First-principles data

Formula, Space group, System, Method, Remark, Result, observed
RhNbO4, Cmcm, -, DFT (r2SCAN), -, calculated band-gap energy 0.26 eV, -
TlCu2VS4, P-42m, -, DFT (r2SCAN), -, V/N 27.3 A^3/atom, -
KMn(SeO3)2, P-1, -, r²SCAN+U, -, formation energy per atom -1.43 eV/atom, -
CaAu2(CN)4, C2/m, -, DFT (r2SCAN), -, calculated band-gap energy 2.14 eV, -
K3NaFeCl6, C2/m, -, r²SCAN+U+rVV10, the magnetic order is undecided, largest atom-resolved magnetic moment 3.55 μB; spontaneous magnetization 0.11 T, -
SiB4N5, Cm, no spin, DFT (PBE), -, formation energy per atom -1.10 eV/atom, -
SrAs3, C2/m, -, r²SCAN+rVV10, -, calculated band-gap energy 0.00 eV, -
Al(OH)F2·H2O, C2/m, -, r²SCAN+rVV10, -, V/N 8.0 A^3/atom, -
Sc2CrFeSi2, P2_1/m, no spin, DFT (r2SCAN), -, ρ 4.64 g/cm³; cohesion energy 4.69 eV/atom; D(EF) 0.714 per eV per atom, -
CsVBr3, P6_3/mmc, -, DFT (r2SCAN), -, formation energy per atom -1.66 eV/atom, -
Mg13TlPb5, P4/mmm, -, DFT (r2SCAN), -, formation energy per atom -0.12 eV/atom, -
LiMnGe, F-43m, -, DFT (r2SCAN), -, formation energy per atom -0.18 eV/atom, -
TmAuIn, P-62m, -, DFT (PBE), -, ρ 11.79 g/cm³; decomposition energy ΔEd (compound minus competing phases) -43 meV atom⁻¹; D(EF) 0.35 per eV per atom, -
SrCaH4, P2_1/m, -, DFT (r2SCAN), -, V/N 13.3 A^3/atom, -
Ac3SbO3F3, R3m, -, r²SCAN+rVV10, -, formation energy per atom -3.72 eV/atom, -
Sr(SeCN)2, C2/c, -, hybrid DFT (HSE06), -, calculated lowest direct bandgap 4.46 eV, -
ZnBe2N2, I-4m2, -, DFT (r2SCAN), -, formation energy per atom -0.81 eV/atom, -
Pb2HfZrO6, Cm, -, hybrid DFT (HSE06), -, formation energy per atom -2.55 eV/atom, -
AuPClF3, P2_1/m, -, r²SCAN+D4, -, formation energy per atom -1.90 eV/atom, -
Y3CuAl3Ge2, P-62m, -, DFT (r2SCAN), -, bulk modulus B 88 GPa, -
Ba3Bi2TeO9, P-3m1, -, hybrid DFT (HSE06), -, calculated band-gap energy 2.99 eV, -
V6RuOs, Pm-3, -, DFT (r2SCAN), -, formation energy per atom -0.34 eV/atom, -
Li2S, Pnma, -, r²SCAN+rVV10, -, ρ 1.79 g/cm³; decomposition energy ΔEd (compound minus competing phases) 56 meV atom⁻¹; cohesion energy 3.56 eV/atom, "Li2S (Fm-3m): density 1.66 g/cm³ (given as specific gravity), cohesive energy 3.59 eV per atom (heats of formation)"
Ti3Ta2Tc3, P4mm, -, r²SCAN+rVV10, -, formation energy per atom -0.41 eV/atom, -
Sc6NiRuGa, Immm, -, DFT (r2SCAN), -, V/N 19.9 A^3/atom, -
LiHfPtIn, F-43m, -, hybrid DFT (HSE06), -, calculated band-gap energy 1.41 eV, -
NaLaMn2O6, Imma, -, DFT (PBE), -, formation energy per atom -1.93 eV/atom, -
FeCl3, Imm2, -, r²SCAN+U, -, V/N 28.6 A^3/atom, FeCl3 (R-3): volume 23.12 Å³/atom (diffraction)
CdGeO3, C2/c, -, DFT (r2SCAN), -, G 41 GPa; elastic modulus 108 GPa, -
ScIrSi, P213, -, DFT (PBE), -, net spin moment 0.00 Bohr magnetons per atom, -
Nb2Ni9Zn, P-3m1, -, DFT (PBEsol), -, formation energy per atom -0.27 eV/atom, -
Na6Si2O6(O2), P1, -, DFT (r2SCAN), -, net spin moment 0.00 Bohr magnetons per atom, -